Computed values

According to GGA-PBEsol, VTa2NbC4 in Cmmm has an elastic Debye temperature of 680.8 K.
According to PBEsol+D3, BSi2P in No. 122 (under an applied pressure of 4 GPa) has a lowest optical phonon at the zone centre (negative if imaginary) of 186.9 cm⁻¹.
According to HISS, VNi6Bi in P4/mmm (-1% biaxial strain in the (001) plane) has a calculated band gap of 0.0 eV.
At the GGA-PBEsol level, CuLa2C in No. 71 shows a formation energy of 0.0 eV per atom.
According to r²SCAN, Bi2Sr2O7 in No. 74 (-2.4% strain along the [001] axis, no transverse cell relaxation) has a lowest optical phonon at the zone centre (negative if imaginary) of 54.77 cm⁻¹.
According to DFT-LDA, HfGeO4 in No. 141 has a bulk modulus of 235 GPa. Experimentally, HfGeO4 (I41/a) has a bulk modulus of 242 GPa.
At the MACE-MPA-0+D3(BJ) (machine-learned potential) level, orthorhombic Sb2Se3 shows a volume of 27 Å³ per atom. In the lab, Sb2Se3 (Pnma) shows a volume of 27.09 Å³/atom (diffraction).
According to r²SCAN+SOC, NiHfP in No. 187 has a volume of 14 Å³ per atom.
According to MACE-MPA-0 (machine-learned potential), AuLaO2 in No. 166 (+0.5% (0001) biaxial strain) has a lowest optical phonon at the zone centre (negative if imaginary) of 76.32 cm⁻¹.
At the SCAN+rVV10 level, HfGe in No. 62 shows a formation energy of -0.7 eV per atom.
At the GGA-PBEsol level, SnIrZrLi in No. 216 shows a hole mass (harmonic mean over directions) of 0.656 m_e, a shear modulus (Hill average) of 78.44 GPa, a Young's modulus (Hill average) of 200.7 GPa, an elastic constant C11 of 219.6 GPa and an elastic constant C12 of 117.5 GPa.
At the r²SCAN level, Sr2SH2 in No. 139 (at the lattice parameters of Ba2SH2) shows a lowest optical phonon at the zone centre (negative if imaginary) of 15.15 cm⁻¹.
At the HISS+SOC level, ZrGe2O6 in No. 162 (under +4.5% shear between [11-20] and [0001]) shows a calculated band gap of 6.1 eV.
At the DD-PBE0 level, AuRb4Br3 in No. 65 (at the lattice parameters of Cs4AuBr3) shows a calculated band gap of 5.1 eV.
At the PET-MAD-S 1.6 (machine-learned potential) level, ordered In0.5Al0.5As0.5Sb0.5 in No. 25 (-3.6% (100) biaxial strain) shows an energy relative to the unstrained cell of 25.38 meV/atom and a mean in-plane stress, positive in tension of -4.034 GPa.
According to r²SCAN, SnZnCuIr in No. 119 has a density of 12.20 g/cm³, a mean distance to the nearest neighbour of 2.753 Å, a lattice constant a of 3.949 Å, a lattice constant c of 7.677 Å and a mean distance from the Sn site to its 12 nearest neighbours of 2.766 Å.
At the PET-MAD-S 1.6 (machine-learned potential) level, GaNb2P in No. 166 shows a bulk modulus of 130 GPa.
At the GGA-PBEsol level, Ga5Sb2As3 in I-4m2 (remark: without LO-TO splitting) shows a highest zone-center phonon frequency of 255 cm⁻¹.
At the evGW@r²SCAN level, Ga2O3 in No. 148 shows a calculated band gap of 5.5 eV. In the lab, Ga2O3 (C2/m) shows a band gap of 4.85 eV (300 K).
According to GGA-PBEsol, Co2ZrLa in No. 123 has an elastic constant C33 of 190.2 GPa, an elastic constant C44 of 4.24 GPa and a Poisson's ratio (Hill average) of 0.425.
At the r²SCAN level, B3 MgSe shows a Poisson's ratio (Hill average) of 0.340, a longitudinal speed of sound in a polycrystal of 4.770 km/s, a transverse speed of sound in a polycrystal of 2.347 km/s and an elastic Debye temperature of 264.2 K.
At the HISS level, HgHf2I2Br2 in No. 12 shows a calculated band gap of 1.3 eV.
At the r²SCAN level, ordered Sn0.125Ge0.125Si0.75 in No. 111 shows a formation energy of 0.1 eV per atom.
According to r²SCAN, TiAg4GeS6 in No. 1 has a formation energy of -0.6 eV per atom.